{"compound": "Zr2Pd2InBi", "space_group": "I-42d, No. 122", "method": "PET-OMAD-S (machine-learned potential)", "volume per atom [Å³ per atom]": 21.5}
{"compound": "Ta3VPt12", "space_group": "Fmm2", "method": "r²SCAN", "volume per atom [Å³ per atom]": 15.4}
{"compound": "Y4Zr4Bi3Sb", "space_group": "Amm2, No. 38", "method": "PBEsol", "volume per atom [Å³ per atom]": 25.2}
{"compound": "InGa3P2Sb2", "space_group": "C2, No. 5", "method": "PBEsol", "volume per atom [Å³ per atom]": 25.2}
{"compound": "Fr4Zn2Cd2Sb3As", "space_group": "Imm2", "method": "PET-MAD-S 1.6 (machine-learned potential)", "volume per atom [Å³ per atom]": 38.7}
{"compound": "BP", "space_group": "P42/mnm", "method": "r²SCAN", "volume per atom [Å³ per atom]": 12.3, "measured": "BP (F-43m): volume = 11.68 Å³/atom (diffraction)"}
{"compound": "HfZrNi2GaSb", "space_group": "Fdd2, No. 43", "method": "HSE06", "volume per atom [Å³ per atom]": 17.7}
{"compound": "TiMo3", "space_group": "P21/m", "method": "PET-MAD-S 1.6 (machine-learned potential)", "volume per atom [Å³ per atom]": 15.8}
{"compound": "NdTlS2", "space_group": "R-3m, No. 166", "method": "PET-OMat-S (machine-learned potential)", "volume per atom [Å³ per atom]": 28.4}
{"compound": "β-zirconium monosilicide", "method": "r2SCAN+D3(BJ)-ATM", "volume per atom [Å³ per atom]": 17.4, "measured": "volume = 17.49 Å³/atom (diffraction)"}
{"compound": "CaRhSi", "space_group": "P4/nmm, No. 129", "method": "PBEsol", "volume per atom [Å³ per atom]": 19.1}
{"compound": "HfZrIrW3", "space_group": "R3m, No. 160", "method": "r2SCAN+D3(BJ)", "volume per atom [Å³ per atom]": 17.6}
{"compound": "Sr2NiPdSe4", "space_group": "C2/m, No. 12", "method": "PBEsol", "volume per atom [Å³ per atom]": 24.4}
{"compound": "Au2HgSiSSe3", "space_group": "Cm, No. 8", "method": "PBEsol", "volume per atom [Å³ per atom]": 23.5}
{"compound": "CsCuCdSeS", "space_group": "C2/m, No. 12", "method": "r2SCAN+rVV10", "volume per atom [Å³ per atom]": 27.7}
{"compound": "LiVF4", "space_group": "Cmmm", "method": "WC", "volume per atom [Å³ per atom]": 10.9}
{"compound": "ZnAc2O4", "space_group": "I4/mmm, No. 139", "method": "HSE06", "volume per atom [Å³ per atom]": 14.8}
{"compound": "magnesium boron nitride", "space_group": "P6_3/m, No. 176", "method": "PET-OMat-S (machine-learned potential)", "volume per atom [Å³ per atom]": 10.3, "measured": "Mg3BN3 (P63/mmc): volume = 12.46 Å³/atom (diffraction)"}
{"compound": "TiV2Ir", "space_group": "Ama2, No. 40", "method": "PBEsol", "volume per atom [Å³ per atom]": 13.8}
{"compound": "Mg2Pd10AlGa3", "space_group": "Amm2, No. 38", "method": "r²SCAN", "volume per atom [Å³ per atom]": 14.8}
{"compound": "VCo8", "space_group": "I4/mmm", "method": "MEAM (force field)", "volume per atom [Å³ per atom]": 11.1}
{"compound": "V4MoIr5", "space_group": "P4/mmm, No. 123", "method": "PET-MAD-S 1.6 (machine-learned potential)", "volume per atom [Å³ per atom]": 13.9}
{"compound": "Ti3In", "space_group": "Pm-3m, No. 221", "method": "PBEsol", "volume per atom [Å³ per atom]": 17.4}
{"compound": "MgLu3Rh3Cu2", "space_group": "Amm2", "method": "r²SCAN", "volume per atom [Å³ per atom]": 17.9}